At the r²SCAN+rVV10, from the Fermi surface level, Sc2RuSi2 (C2/m) shows an average plasma frequency of 2.06 eV. At the r2SCAN meta-GGA level, 1T-TiLiS2 shows a ρ of 3.06 g/cm^3, a ΔE vs. competing phases of -32 meV/atom, a crystal binding energy relative to isolated atoms of 4.68 eV atom⁻¹ and a DOS at the Fermi level of 0.31 per eV per atom. At the r²SCAN+rVV10 level, Bi2PtK2 (#63) shows a ΔH_f of -0.39 eV atom⁻¹. Experimentally, CaSiO3 (C2/c) has a refractive index of 1.611 (pseudowollastonite, at 589 nm). Experimentally, CaSiO3 (wollastonite, P-1) has a size of the birefringence of 0.0135 (single crystal, average value for the natural mineral). According to HSE06, on the structure from r²SCAN, of the electrons alone, at long wavelengths, two-layer pseudowollastonite (CaSiO3) (#15) has a refractive index n (HSE06) of 1.621 and a birefringence Δn calculated with HSE06 of 0.039. According to DD-r²SCANH with spin-orbit coupling, GaNaTe2 (#122) has a theoretical E_gap of 2.62 eV. At the HSE06 hybrid DFT level, VKBr6 (#82) shows a theoretical lowest direct bandgap of 1.23 eV. When NiRb2F6 (Fm-3m) is measured, the volume is 16.83 Å³/atom (diffraction). According to r²SCAN+rVV10, NiRb2F6 (#225) has a V/N of 15.8 Å³ per atom. According to r²SCAN+rVV10, Cu4NaAs2 (#166) has a ΔH_f of -0.18 eV atom⁻¹. According to r²SCAN, averaged at 300 K, anti-K2NiF4-type Sr4Sb2O has a direction-averaged hole mass of 0.50 m₀. At the r2SCAN meta-GGA level, CuKO2 (#63) shows a theoretical E_gap of 1.23 eV. At the r²SCAN+D4 level, HgBi2O4 (#12) shows a lowest Γ-point optical vibrational wavenumber of 57 cm^-1 and a highest Γ-point phonon frequency including LO–TO splitting of 649 cm^-1. At the a learned potential level, CuTmLiF6 (#149) shows an energy above this phase of the lowest-lying other polymorph found by crystal structure prediction (both optimised with a machine-learned force field) of -16 meV/atom. At the the Bethe-Salpeter equation (on r²SCAN's bands) level, WOBr2Cl2 (#12) shows a total oscillator strength density of the lowest-lying bright exciton of 0.28 per nm³, an E(S_1) − E(T_1) of 427.4 meV, an oscillator strength f of the lowest-energy bright exciton, maximized over light polarization of 0.8 per nm³, a BSE binding energy of the lowest singlet exciton of 0.544 eV and an energy of the first bright exciton relative to the lowest singlet exciton of 116 meV. At the a calculation of effective masses (r²SCAN on HSE06's structure, without spin-orbit coupling) level, AlBiTeO6 (#163) shows a splitting between the spin-up and spin-down valence band maxima of 0.00 eV. According to r2SCAN meta-GGA, InTeCl (#12) has an ε_∞ (r2SCAN) of 5.73. According to r2SCAN meta-GGA, GaSn2Br5 (P-1) has a V/N of 32.5 Å³ per atom.